DFT results

[DFT (LDA)] ordered ScInAl1.5Ga0.5O6 (space group R3): computed band gap = 3.21 eV
[MACE-MPA-0 (machine-learned potential)] Cr3 Te1 (space group Fm-3m), (110) slab, 6.3 Å film: E_surf = 0.95 J m-2
[DFT-HSE06] ordered In0.75Al0.125Ga0.125Se (space group P-42m) (remark: doubtful: the step to a band edge, which was taken from another method's bands, may not hold here): computed band gap = 0.00 eV
[PW91] BaMg4Y (space group P-6m2): electronic DOS in a window of about ±0.4 eV centered on the Fermi energy = 0.932 states/eV per atom
[DFT-PBEsol] As3 Ga1 In2 (space group Imm2), (100) slab, 8.5 Å film: IP = 4.88 eV
[DFT-PBEsol] Li (space group Cmcm): electronic DOS in a window of about ±0.4 eV centered on the Fermi energy = 0.469 states/eV per atom, Drude ħω_p (rms average over x, y and z) = 6.481 eV, ρ_0λ averaged over transport directions = 9.778 10⁻¹⁶ Ω m² [expt.: Li (Im-3m): plasma energy = 6.4 eV (by fitting optical data)]
[PBEsol+D3] InGa3Al2P6 (space group P3m1), neutral P vacancy (site 3 of 6), 36-atom cell, from the pure elements (remark: doubtful: it includes the strain energy of another functional's geometry): formation enthalpy = 3.64 eV
[LAK] Au1 Cu3 Sn4 (space group Cmce) (remark: doubtful: it includes the strain energy of another functional's geometry): formation energy per atom = 0.12 eV per atom
[MACE-MPA-0 (machine-learned potential)] B8As3PSb4 (space group I-4m2): formation energy per atom = 0.21 eV per atom
[DFT (LDA)] Fe3 Re1 (space group P63/mmc), (10-10) slab, 8.7 Å film (remark: doubtful): electronic DOS in a window of about ±0.2 eV centered on the Fermi energy = 1.452 states/eV per atom
[DFT-HSE06] Ag1 S2 Sc1 (space group R3m), (11-20) slab, 7.4 Å film: computed band gap = 2.78 eV
[DFT-r2SCAN] Al2 C1 S1 (space group R3m), (11-20) slab, 3.5 Å film: IP = 4.99 eV
[GFN1-xTB (tight binding)] ordered W0.5Mo0.5S1.75Se0.25 (space group Pm): cell volume per atom = 17.4 A^3/atom
[DFT-r2SCAN] C1 Hf1 N1 W1 (space group P3m1), Nb substitutional on Hf (Nb_Hf), 1 in 9: substitution energy E_sub = 0.09 eV
[SevenNet-l3i5 (machine-learned potential)] ordered Mg0.5Zn0.5SnO3 (space group R3): formation energy per atom = -1.80 eV per atom
[DFT-r2SCAN] ordered Hf0.5Ti0.5Si2 (space group Amm2): electronic DOS in a window of about ±0.2 eV centered on the Fermi energy = 0.207 states/eV per atom